First-principles data

Task: estimate the r²SCAN result for a Ba dopant on a Cs site (Ba$_{\mathrm{Cs}}$) in ordered Cs$_{0.5}$Rb$_{0.5}$ZnP (P$\bar{3}$m1, #164) (1/4 substitution).
Answer: lattice constant a 4.091 Å, lattice constant c 11.04 Å, mean distance from the doped site to its 18 nearest neighbours 3.790 Å and change in volume per atom -2.035 %

Q: What does r²SCAN give for La$_7$Ni$_{16}$ intermetallic (Fmm2, #42)?
A: The lattice constant a is 10.28 Å, the lattice constant b is 10.29 Å and the lattice constant c is 14.37 Å.

Task: estimate the HSE result for ordered Cd$_{0.2}$Hg$_{0.4}$Zn$_{0.4}$Se (I$\bar{4}$m2, #119).
Answer: lattice constant a 4.213 Å, lattice constant c 30.10 Å, density 6.459 g/cm³, mean distance to the nearest neighbour 2.572 Å and shortest distance between two atoms 2.494 Å

Task: estimate the r²SCAN+rVV10 result for TiS$_3$ (titanium trisulfide) (P2$_1$/m, #11).
Answer: lattice constant a 4.994 Å, lattice constant b 3.405 Å, lattice constant c 8.816 Å and β of the conventional cell 97.39 °
Experimentally, it has a = 4.948, b = 3.379, c = 8.748 Å (single crystal, single-crystal X-ray diffraction, on the paper's own axes).

Task: estimate the r²SCAN result for Sb$_3$Te$_2$ (R$\bar{3}$m, #166).
Answer: lattice constant a 4.225 Å, lattice constant c 31.42 Å, density 6.364 g/cm³, mean distance to the nearest neighbour 2.994 Å and shortest distance between two atoms 2.902 Å

Q: What does GGA-PBEsol give for a Si dopant on a C site (Si$_{\mathrm{C}}$) in scandium manganese iron carbide (ScMnFe$_2$C) (P4/mmm, #123) (1/8 substitution)?
A: The lattice constant a is 3.856 Å, the lattice constant c is 3.843 Å, the mean distance from the doped site to its 6 nearest neighbours is 2.108 Å and the change in volume per atom is 3.940 %.

Task: estimate the r²SCAN result for a Cd dopant on a Pd site (Cd$_{\mathrm{Pd}}$) (next to 2 Ga, 2 Ge and 7 Pd) in palladium gallium germanide (Pd$_8$GaGe$_2$) (Immm, #71) (12.5% Cd-doped).
Answer: lattice constant a 3.747 Å, lattice constant b 7.473 Å, lattice constant c 12.38 Å, mean distance from the doped site to its 11 nearest neighbours 2.963 Å and change in volume per atom 4.746 %

Q: What does r²SCAN give for Ti3AuN (No. 63)?
A: The lattice constant a is 3.084 Å, the lattice constant b is 10.94 Å and the lattice constant c is 8.362 Å.

Task: estimate the r²SCAN result for a Ni dopant on a Fe site (Ni$_{\mathrm{Fe}}$) in Heusler FeCo$_2$Ge (12.5% Ni-doped).
Answer: lattice constant a 5.696 Å, mean distance from the doped site to its 8 nearest neighbours 2.463 Å and change in volume per atom -0.383 %

Q: What does r²SCAN give for ordered Zr$_{0.25}$Ti$_{0.75}$PtSi (Pm, #6)?
A: The lattice constant a is 6.434 Å, the lattice constant b is 3.822 Å and the lattice constant c is 7.402 Å.

Task: estimate the r²SCAN result for a Fe dopant on a Ru site (Fe$_{\mathrm{Ru}}$) in RuAl$_2$ intermetallic (Fddd, #70) (1/16 substitution).
Answer: lattice constant a 4.700 Å, lattice constant b 7.965 Å, lattice constant c 8.769 Å, mean distance from the doped site to its 10 nearest neighbours 2.612 Å and change in volume per atom -0.476 %

Q: What does r²SCAN give for TiNb15 (Pm-3m)?
A: The lattice constant a is 6.598 Å.

Task: estimate the r²SCAN result for an As dopant on a P site (As$_{\mathrm{P}}$) in Ag$_3$PO$_4$ (silver orthophosphate) (P$\bar{1}$, #2) (1/4 substitution).
Answer: lattice constant a 4.953 Å, lattice constant b 5.589 Å, lattice constant c 9.405 Å, mean distance from the doped site to its 4 nearest neighbours 1.700 Å and change in volume per atom 1.503 %

Q: What does r²SCAN give for titanium hafnium niobium carbide (TiHf$_2$NbC$_4$) (P2/m, #10)?
A: The lattice constant a is 5.536 Å, the lattice constant b is 3.203 Å and the lattice constant c is 5.541 Å.

Task: estimate the r²SCAN result for Ba$_5$Rh$_2$Au intermetallic (Fmmm, #69).
Answer: lattice constant a 11.88 Å, lattice constant b 11.89 Å and lattice constant c 15.52 Å

Q: What does r²SCAN give for As substituting for Ge (next to 1 Ge and 3 Si) in SiGe (P21/m) (25% As)?
A: The lattice constant a is 5.487 Å, the lattice constant b is 3.945 Å, the lattice constant c is 7.927 Å, the mean distance from the doped site to its 4 nearest neighbours is 2.456 Å and the change in volume per atom is 0.504 %.

Task: estimate the r²SCAN result for Ti$_2$MnPd$_9$ intermetallic (P4/mmm, #123).
Answer: lattice constant a 3.894 Å and lattice constant c 11.72 Å

Task: estimate the r²SCAN result for a Se dopant on a P site (Se$_{\mathrm{P}}$) (site 1 of 2) in ordered InP$_{0.5}$As$_{0.25}$Sb$_{0.25}$ (I$\bar{4}$, #82) (1/10 substitution).
Answer: lattice constant a 6.148 Å, lattice constant c 12.28 Å, mean distance from the doped site to its 4 nearest neighbours 2.749 Å and change in volume per atom 1.604 %

Q: What does r²SCAN give for Ti$_2$TaRu$_3$ intermetallic (Cmmm, #65)?
A: The lattice constant a is 4.389 Å, the lattice constant b is 13.13 Å, the lattice constant c is 3.104 Å, the density is 10.77 g/cm³, the mean distance to the nearest neighbour is 2.666 Å and the shortest distance between two atoms is 2.654 Å.

Task: estimate the r²SCAN result for Ruddlesden-Popper Sr3Fe2O6 (I4/mmm) (remark: not the ground state).
Answer: lattice constant a 3.902 Å and lattice constant c 19.95 Å

Task: estimate the r²SCAN result for a Cd dopant on a Mg site (Cd$_{\mathrm{Mg}}$) (next to 9 Mg and 3 Zr) in Mg$_3$Zr$_2$ intermetallic (R$\bar{3}$m, #166) (8.33% Cd-doped).
Answer: lattice constant a 3.223 Å, lattice constant c 38.66 Å, mean distance from the doped site to its 12 nearest neighbours 3.202 Å and change in volume per atom -0.650 %

Task: estimate the r²SCAN result for Ti$_3$AuAl$_2$ intermetallic (P4/mmm, #123).
Answer: lattice constant a 2.842 Å, lattice constant c 12.04 Å, density 6.735 g/cm³, mean distance to the nearest neighbour 2.818 Å and shortest distance between two atoms 2.806 Å

Q: What does r²SCAN give for Sc$_5$Sb$_4$Te (I4/m, #87)?
A: The lattice constant a is 9.311 Å, the lattice constant c is 5.891 Å, the density is 5.459 g/cm³, the mean distance to the nearest neighbour is 2.914 Å and the shortest distance between two atoms is 2.907 Å.

Task: estimate the HSE result for CuGa$_3$As$_2$Te$_2$ (P$\bar{4}$m2, #115).
Answer: lattice constant a 4.113 Å, lattice constant c 11.84 Å, density 5.621 g/cm³, mean distance to the nearest neighbour 2.507 Å and mean distance from As to its 4 nearest neighbours 2.479 Å